Simulation summary

With HSE06, we obtain for AlAgCs<sub>2</sub>Cl<sub>6</sub> (space group Fm-3m, No. 225) a computed electronic band gap of 3.75 eV.

With HSE03, we obtain for YC (space group R-3m, No. 166) (constrained to the YB lattice) a DOS within ~0.2 eV of E<sub>F</sub> of 0.461 states/eV per atom and a Fermi velocity averaged over the Fermi surface of 4.701 10⁵ m/s.

Calculations on Bi<sub>4</sub>Se<sub>3</sub> (space group R-3m, No. 166) (constrained to the Sb<sub>4</sub>Se<sub>3</sub> lattice) with r²SCAN+D3(BJ) (remark: without LO-TO splitting) yield an ω<sub>max</sub>(Γ) of 185 cm-1.

Calculations on VTiSi<sub>2</sub>C<sub>4</sub> (space group Pm, No. 6) with PBEsol yield an atomic volume of 11.2 Å3/atom.

With AM05+SOC, we obtain for AlAu<sub>2</sub>La (space group R-3m, No. 166) a computed electronic band gap of 0.00 eV.

Calculations on ZnCaGeH (space group P4/nmm, No. 129) with r²SCAN yield a phonon-limited basal-plane resistivity at 300 K of 17.61 uOhm cm, a phonon-limited resistivity along the c axis at 300 K of 56.01 uOhm cm, an EPC constant λ of 0.488 and an electron mean free path at 300 K of 7.504 nm.

Experimentally, PdSi (Pnma) has a volume of 14.65 Å³/atom (diffraction). Calculations on PdSi (space group Cmcm) with PBEsol yield an atomic volume of 15.0 Å3/atom.

With HSE06, we obtain for CoB (space group Cmcm, No. 63) a DOS within ~0.2 eV of E<sub>F</sub> of 0.184 states/eV per atom and a Fermi velocity averaged over the Fermi surface of 4.579 10⁵ m/s.

Calculations on NiAu2Zn3 (space group P4/mmm) with HSE06 (remark: without LO-TO splitting) yield an ω<sub>max</sub>(Γ) of 202 cm-1.

Calculations on CdSnTeO6 (space group P312) with WC yield a computed electronic band gap of 1.49 eV.

With HSE06+BSE, we obtain for KCsH<sub>2</sub>I<sub>4</sub> (space group I422, No. 97) (pressurized to 1 GPa) a ground-state direct-exciton binding energy of 0.685 eV, an excitation energy of the lowest-lying bright excitonic state of 4.029 eV and a refractive index at λ = 589 nm from the Bethe–Salpeter equation of 2.168.

With HSE06, we obtain for LaPdNi4 (space group Cmmm) a DOS within ~0.2 eV of E<sub>F</sub> of 0.277 states/eV per atom, a spin polarization near the Fermi level of -20.42 % and a max. atomic spin moment m<sub>s</sub> of 0.818 Bohr magnetons.

Measurements on unstrained GaCo4Y (alloy, P6/mmm) find a saturation moment per atom of 0.7167 μB (4 K, magnetisation to 9 T). Calculations on GaCo<sub>4</sub>Y (space group F-43m, No. 216) ([001] axis strained by -3%, remaining dimensions unchanged) with r²SCAN yield a net spin moment of 1.04 μ_B/atom.

Calculations on PdMoV (space group P4/nmm, No. 129) with SCAN yield a computed electronic band gap of 0.00 eV.

With optB86b-vdW, we obtain for AuCs<sub>4</sub>HCl<sub>2</sub> (space group P2/m, No. 10) (+0.5% strain applied along the [010] axis) a computed electronic band gap of 2.28 eV.

With HSE06, we obtain for Pd3Zn (space group Pm-3m) (-0.75% biaxial strain in the (001) plane) a computed electronic band gap of 0.00 eV.